DFT results

rVV10 run on copper molybdate (C2/c) finished: volume = 12.1 Å³/atom [expt.: CuMoO4 (P-1): volume = 12.68 Å³/atom (diffraction)]
LDA (VWN) run on intermetallic Pt₅Mn (P4/mmm) (remark: not the ground state) finished: density of states within about 0.2 eV of the Fermi level = 1.431 states/eV per atom, spin polarisation near the Fermi level = 13.89 %, largest spin moment on one atom = 3.501 μB
LAK run on SnGe2SiSe8 (P-4) (remark: doubtful: it includes the strain energy of another functional's geometry) finished: formation energy = -0.35 eV/atom
mTASK run on tungsten diselenide (P-6m2), [11-20], [1-100] shear strain component = +1.8% finished: theoretical smallest direct gap = 1.722 eV [expt.: unstrained WSe2 (P63/mmc): smallest direct gap = 1.62 eV (300 K, piezoreflectance)]